Computed values

At the GGA-PBEsol level, CuGdOSe (P4/nmm, #129) (+0.75% uniaxial deformation along [100]) shows a lattice constant c of 8.537 Å, a density of 8.122 g/cm³, a mean distance to the nearest neighbour of 2.364 Å, a shortest distance from Se to its first shell of neighbours of 2.475 Å, a longest distance from Se to its first shell of neighbours of 2.479 Å and a mean transverse strain of -0.230 %. In the lab, unstrained CuGdOSe (P4/nmm) shows c = 8.707 Å.

According to r²SCAN, Ruddlesden-Popper Ba2ZrO4 (I4/mmm) (+1% uniaxial strain along [100]) has a lattice constant c of 13.43 Å, a density of 5.984 g/cm³, a mean distance to the nearest neighbour of 2.255 Å, a longest distance from Ba to its first shell of neighbours of 2.983 Å and a mean transverse strain of -0.224 %. In experiments on unstrained Ba2ZrO4 (I4/mmm), a = 4.205, c = 13.587 Å (diffraction).

At the r²SCAN level, aluminum boride (AlB$_{2}$) (P6/mmm, #191) (-1.2% uniaxial deformation along [11$\bar{2}$0]) shows a lattice constant c of 3.261 Å, a density of 3.221 g/cm³, a mean distance to the nearest neighbour of 1.932 Å, a shortest distance from B to its first shell of neighbours of 1.715 Å, a longest distance from B to its first shell of neighbours of 1.730 Å and a mean transverse strain of 0.077 %. In the lab, unstrained AlB2 (P6/mmm) shows a density of 3.19 g/cm³ (298 K). In the lab, unstrained AlB2 (hexagonal, P6/mmm) shows a = 3.005, c = 3.25 Å.

At the rVV10 level, nickel cobalt sulfide (NiCoS$_{2}$) (P$\bar{4}$m2, #115) (+0.5% uniaxial deformation along [100]) shows a lattice constant c of 4.887 Å, a density of 4.523 g/cm³, a mean distance to the nearest neighbour of 2.231 Å, a shortest distance from S to its first shell of neighbours of 2.231 Å, a longest distance from S to its first shell of neighbours of 2.233 Å and a mean transverse strain of -0.186 %.

According to GGA-PBEsol, Y$_{2}$O$_{2}$ClBr (P4mm, #99) (remark: doubtful) has a lattice constant c of 7.553 Å.

According to HSE, cesium silver hafnium fluoride (CsAgHfF$_{6}$) (P312, #149) (remark: doubtful: two programs disagree under PBEsol) has a lattice constant c of 6.116 Å.

According to r²SCAN, Ag$_{5}$Sn intermetallic (R32, #155) (+2.4% equibiaxial strain in (10$\bar{1}$0)) has a lattice constant c of 14.82 Å, a density of 9.759 g/cm³, a mean distance to the nearest neighbour of 2.880 Å, a shortest distance from Ag to its first shell of neighbours of 2.872 Å, a longest distance from Ag to its first shell of neighbours of 3.018 Å and a strain normal to the (10-10) plane of -2.384 %.

According to GGA-PBEsol, delafossite InAgO$_{2}$ (-0.8% equibiaxial strain in (11$\bar{2}$0)) has a lattice constant c of 18.67 Å, a density of 7.282 g/cm³, a mean distance to the nearest neighbour of 2.077 Å, a shortest distance from Ag to its first shell of neighbours of 2.047 Å, a longest distance from Ag to its first shell of neighbours of 2.047 Å and a strain normal to the (11-20) plane of 0.791 %. When unstrained InAgO2 (3-layer polytype, R-3m) is measured, a = 3.277, c = 18.887 Å (powder XRD).

According to r²SCAN, Au$_{3}$TeSe$_{3}$Br (R3m, #160) (remark: doubtful) has a lattice constant c of 11.78 Å.

At the r²SCAN level, LiGeF$_{3}$ (R3m, #160) (remark: doubtful: two programs disagree under PBEsol) shows a lattice constant c of 7.183 Å.

At the r²SCAN+D3(BJ) level, InGeS3 (C2/m) (-2% biaxial strain in the (001) plane) (remark: doubtful: two programs disagree under rVV10) shows a lattice constant c of 10.38 Å, a shortest distance from S to its first shell of neighbours of 2.211 Å and a strain normal to the (001) plane of 2.683 %.

According to r²SCAN, GeSi2 (I41/amd) (+2% uniaxial strain along [100]) has a lattice constant c of 16.38 Å, a density of 3.373 g/cm³, a mean distance to the nearest neighbour of 2.380 Å, a shortest distance from Si to its first shell of neighbours of 2.361 Å, a longest distance from Si to its first shell of neighbours of 2.416 Å and a mean transverse strain of -0.369 %.

At the r²SCAN+D3(BJ) level, O (Cmcm, #63) shows a lattice constant c of 3.002 Å and a density of 2.296 g/cm³. Measurements on O2 (solid) find a density of 1.366 g/cm³ (50 K).

At the r²SCAN level, Ba$_{2}$AuIn$_{3}$ intermetallic (Cm, #8) (at 8 GPa) (remark: doubtful: two programs disagree under PBEsol) shows a lattice constant c of 8.253 Å.

At the r²SCAN level, magnesium gallium bismuth oxide (Mg$_{2}$GaBiO$_{6}$) (R3, #146) (-3% equibiaxial strain in (10$\bar{1}$0)) shows a lattice constant c of 13.53 Å, a density of 6.671 g/cm³, a mean distance to the nearest neighbour of 1.970 Å, a shortest distance from Mg to its first shell of neighbours of 1.974 Å, a longest distance from Mg to its first shell of neighbours of 2.162 Å and a strain normal to the (10-10) plane of 2.401 %.

According to r²SCAN, Sr$_{2}$IrGa intermetallic (R3m, #160) (remark: doubtful: two programs disagree under PBEsol) has a lattice constant c of 24.64 Å.

At the r²SCAN level, sodium tantalum bismuth oxide (Na$_{2}$TaBiO$_{6}$) (R3, #146) (+1.6% equibiaxial strain in (10$\bar{1}$0)) shows a lattice constant c of 14.04 Å, a density of 6.984 g/cm³, a mean distance to the nearest neighbour of 2.065 Å, a shortest distance from Na to its first shell of neighbours of 2.338 Å, a longest distance from Na to its first shell of neighbours of 2.376 Å and a strain normal to the (10-10) plane of -1.075 %.

At the r²SCAN level, tetragonal TiPbO$_{3}$ (P4mm, #99) (remark: doubtful: two programs disagree under PBEsol) shows a lattice constant c of 4.355 Å. When it is measured, a = 3.904, c = 4.152 Å (tetragonal perovskite, 300 K).

According to r²SCAN, palladium platinum hydride (PdPtH$_{6}$) (R$\bar{3}$, #148) (-0.8% equibiaxial strain in (10$\bar{1}$0)) has a lattice constant c of 11.43 Å, a density of 7.554 g/cm³, a mean distance to the nearest neighbour of 1.680 Å, a shortest distance from Pd to its first shell of neighbours of 1.719 Å, a longest distance from Pd to its first shell of neighbours of 1.724 Å and a strain normal to the (10-10) plane of 0.655 %.

At the r²SCAN level, SrMgAl$_{4}$ intermetallic (P6/mmm, #191) (-2% uniaxial deformation along [11$\bar{2}$0]) shows a lattice constant c of 7.312 Å and a longest distance from Sr to its first shell of neighbours of 3.656 Å.

According to r²SCAN+rVV10, 2H-MoTe$_{2}$ (+2% uniaxial deformation along [11$\bar{2}$0]) has a lattice constant c of 14.15 Å, a density of 7.458 g/cm³, a mean distance to the nearest neighbour of 2.718 Å, a shortest distance from Mo to its first shell of neighbours of 2.718 Å, a longest distance from Mo to its first shell of neighbours of 2.735 Å and a mean transverse strain of -0.452 %. When unstrained MoTe2 (2H, P63/mmc) is measured, a = 3.519, c = 13.964 Å (slightly Te-deficient, MoTe2-x with x 0.01 to 0.1). When unstrained MoTe2 (hexagonal, P63/mmc) is measured, the density is 7.7 g/cm³ (298 K).

According to r²SCAN, MgIr$_{2}$Ga intermetallic (P4/mmm, #123) (-1.5% equibiaxial strain in (100)) has a lattice constant c of 3.013 Å, a density of 14.41 g/cm³, a mean distance to the nearest neighbour of 2.593 Å, a shortest distance from Mg to its first shell of neighbours of 2.593 Å, a longest distance from Mg to its first shell of neighbours of 2.639 Å and a strain normal to the (100) plane of 1.121 %.

According to r²SCAN, V$_{2}$Sn intermetallic (I4/mmm, #139) (-2% equibiaxial strain in (100)) has a lattice constant c of 8.701 Å, a density of 7.947 g/cm³, a mean distance to the nearest neighbour of 2.633 Å, a shortest distance from Sn to its first shell of neighbours of 2.751 Å, a longest distance from Sn to its first shell of neighbours of 2.804 Å and a strain normal to the (100) plane of 2.127 %.

At the r²SCAN level, titanium vanadium germanide (TiVGe) (I4/mmm, #139) (-0.5% uniaxial deformation along [100]) shows a lattice constant c of 13.92 Å, a density of 6.341 g/cm³, a mean distance to the nearest neighbour of 2.579 Å, a shortest distance from Ge to its first shell of neighbours of 2.596 Å, a longest distance from Ge to its first shell of neighbours of 2.633 Å and a mean transverse strain of 0.235 %.